DFT results

## Br<sub>6</sub>K<sub>4</sub>Mn (R-3c), neutral Mn<sub>Br</sub>, 44-atom cell, μ<sub>i</sub> = μ<sub>i</sub>(pure element)
PBEsol results
ΔE<sub>f</sub>: 6.8 eV

## Ba<sub>2</sub>PdSr<sub>3</sub>(010) surface (Immm), 11.9 Å slab
HSE12 results
average DOS within approximately ±0.2 eV of the Fermi level: 0.711 states/eV per atom

## hafnium disulfide, free-standing 2D crystal
SCAN results
VBM depth below vacuum: 6.7 eV

## Hf<sub>3</sub>N<sub>4</sub>Sc (Pm-3m), neutral V<sub>Hf</sub>, 32-atom cell, μ<sub>i</sub> = μ<sub>i</sub>(pure element)
PET-OMat-S (machine-learned potential) results
ΔE<sub>f</sub>: 2.7 eV

## C<sub>6</sub>Mn<sub>23</sub> (Fm-3m)
PBEsol results
remark: doubtful
average DOS within approximately ±0.4 eV of the Fermi level: 1.110 states/eV per atom
spin polarization near E<sub>F</sub>: 7.05 %
maximum local spin moment: 1.815 μB

## CsHSe(11-20) surface (R3m), 14.0 Å slab
r2SCAN results
electron affinity χ: 1.4 eV

## CoCu<sub>2</sub>Zr (Fmmm)
PBEsol results
Debye temperature (elastic): 352.0 K

## U2PN2 (P-3m1)
BEEF-vdW results
average DOS within approximately ±0.4 eV of the Fermi level: 1.500 states/eV per atom
spin polarization near E<sub>F</sub>: 71.53 %
maximum local spin moment: 1.456 μB
measured: ordered moment 1.7 μB (for U, 4 K, neutron diffraction)

## Ta5AlSi2 (Fmmm), Sn substituting for Al, 1 in 4
r2SCAN results
unit-cell edge length a: 9.363 Å
b lattice parameter: 9.364 Å
cell parameter along the c axis: 11.94 Å
average distance from the dopant site to its 10 nearest neighbors: 2.855 Å
ΔV<sub>atom</sub>/V<sub>atom</sub>: 0.954 %

## As<sub>3</sub>S<sub>2</sub>TeY<sub>6</sub> (C2/m), neutral Te<sub>As</sub> (site 1 of 2), 36-atom cell, μ<sub>i</sub> = μ<sub>i</sub>(pure element)
r2SCAN results
ΔE<sub>f</sub>: 1.3 eV

## Cu<sub>2</sub>HgS<sub>4</sub>Si (I-42m)
PBEsol results
electron band mass: 0.13 m_e

## C<sub>3</sub>Cr<sub>2</sub>La<sub>2</sub> (C2/m), neutral N<sub>i</sub>, 28-site supercell
r2SCAN results
largest displacement of a host atom: 0.169 Å